CsClF6 (R-3) was studied in PET-MAD-S 1.6 (machine-learned potential), where its average volume per atom equals 16.9 Å^3/atom. Within MACE-MPA-0 (machine-learned potential), SnTa4C2As (P-6m2) is found to have a Hill shear modulus of 101.4 GPa, a Young's modulus (Voigt–Reuss–Hill average) of 262.7 GPa, an elastic tensor component C11 of 351.0 GPa, an elastic tensor component C12 of 141.6 GPa, an elastic tensor component C13 of 154.3 GPa and an elastic tensor component C33 of 325.9 GPa. Mg2CaSe3 (Immm) was studied in r²SCAN, where its ΔHf equals -1.72 eV per atom. GaSc2N3 (I4/mmm) (P = 6 GPa) was studied in PET-OMat-S (machine-learned potential), where its average volume per atom equals 10.8 Å^3/atom. CuC4N2H4Cl2 (C2/m) was studied in r2SCANh, where its magnetic moment per atom equals 0.08 μB per atom. SrCa3Sn2O8 (Pm) was studied in vdW-DF3-opt1, where its Ca2SnO4–Sr2SnO4 mixing energy (Pbam endmembers as reference) equals 6.531 meV per atom. Ga2AgCuO4 (P2/m) was studied in PET-OMAD-S (machine-learned potential), where its speed of sound (shear waves, polycrystal) equals 2.666 km s⁻¹ and its ΘD (elastic) equals 396.7 K. Within GGA-PBEsol, TiZr2NbN4 (Pmm2) is found to have a ΔHf of -1.69 eV per atom. Within rev-vdW-DF2, SiSSe (Cmmm) (P = 8 GPa) is found to have an a of 7.174 angstrom, a cell length b of 9.612 angstrom, a lattice parameter c of 3.416 angstrom, a mass density of 3.923 g/cm³, an average nearest-neighbour interatomic distance of 2.174 angstrom and a minimum first-shell coordination distance d_min of Si of 2.126 angstrom. Experimentally, SiSSe (phase not stated) at ambient pressure has a density of 2.63 g/cm³ (orthorhombic, shock-synthesised). GaIr2Zr (P4/mmm) was studied in GGA-PBEsol, where its average volume per atom equals 15.6 Å^3/atom. PtF4 (Fdd2) was studied in r²SCAN, where its average volume per atom equals 12.7 Å^3/atom. In the lab, it shows a volume of 12.71 Å³/atom (293 K, diffraction). HfLi2Br6 (R-3) was studied in r²SCAN, where its ⟨ε∞⟩ equals 3.397, its isotropically averaged refractive index n(λ → ∞) equals 1.843 and its signed birefringence (nε − nω) equals -0.120. Ga2Al2As3Sb (Amm2) was studied in PET-OMat-S+D3(BJ) (machine-learned potential), where its speed of sound (shear waves, polycrystal) equals 2.796 km s⁻¹ and its ΘD (elastic) equals 319.3 K. Cs2HgSe (Fm-3m) was studied in HSE06, where its ΔHf equals -0.83 eV per atom. Ni2LuSi2 (I4/mmm) (under uniaxial strain of -2% in the [100] direction) was studied in SOGGA, where its DOS near EF (about ±0.2 eV) equals 0.641 states/eV per atom, its E_strained − E_unstrained equals 3.325 meV per atom and its axial stress under uniaxial loading (tensile positive) equals -3.612 GPa. AlAg3 (Pmm2) (lattice parameters set to Ag3In values) was studied in HSE06 (remark: doubtful: the k-mesh, or the interpolation on it, may be too coarse), where its DOS near EF (about ±0.2 eV) equals 0.314 states/eV per atom. Au4SnSiBi4 (Pm) was studied in r²SCAN, where its average volume per atom equals 26.3 Å^3/atom. ordered Sn0.5Ge0.4Si0.1 (I-4) was studied in optB86b-vdW, where its calculated energy gap equals 0.00 eV. Within r²SCAN, AuLaSrSTe2 (Cmcm) ((001) in-plane biaxial strain of +1.6%) is found to have an average volume per atom of 30.1 Å^3/atom. CSi7 (R3) was studied in r²SCAN (remark: doubtful: the cells may differ in a second way, such as a distortion that only some of them made, so their differences needn't come from the stated change), where its average volume per atom equals 15.7 Å^3/atom. Within GGA-PBEsol, AuAg2Na3F6 (C2/m) is found to have a me* of 1.00 m_0. Within MACE-MPA-0 (machine-learned potential), AgYOSe (P4/nmm) is found to have a ΔHf of -1.97 eV per atom. Within r²SCAN, rutile-type WO2 ((100) in-plane biaxial strain of -1%) is found to have an average volume per atom of 10.9 Å^3/atom. Experiment gives unstrained WO2 (P21/c) a volume of 11.09 Å³/atom (diffraction). Within rSCAN, CaAs2 (C2/m) is found to have a DOS near EF (about ±0.2 eV) of 0.245 states/eV per atom. CdBaOSe (P6_3mc) ((0001) biaxial strain, ε∥ = +1.5%, ε⊥ = 0) was studied in r²SCAN (remark: without LO-TO splitting), where its highest Γ-point phonon frequency equals 502 1/cm. GaIn2Zr3 (P4/mmm) was studied in GGA-PBEsol, where its lowest zone-centre optic mode frequency (negative when imaginary) equals 77.38 1/cm, its ρab (phonon-limited, 300 K) equals 14.81 μΩ cm, its c-axis ρe-ph at 300 K equals 57.60 μΩ cm, its dimensionless electron–phonon coupling λel-ph equals 0.371 and its electron mean free path at 300 K equals 6.754 nm. TiNb3TaN5 (P3m1) was studied in HSE06, where its DOS near EF (about ±0.2 eV) equals 0.190 states/eV per atom. Cu4Nb (I4/m) was studied in HSE06 (remark: without LO-TO splitting), where its highest Γ-point phonon frequency equals 239 1/cm. Mg2SrAs2 (P-3m1) was studied in GGA-PBEsol, where its calculated lowest direct band-gap energy E_dir equals 1.526 eV. Within HSE06, ordered NbW0.5Mo0.5 (Fm-3m) is found to have a DOS near EF (about ±0.2 eV) of 0.530 states/eV per atom and an average Fermi velocity of 8.666 10⁵ m/s. Within HSE06, AlAuLa (Imm2) is found to have a calculated energy gap of 0.00 eV. Bi2Ru2ZrHf (P-4m2) was studied in r²SCAN, where its lowest zone-centre optic mode frequency (negative when imaginary) equals 67.99 1/cm.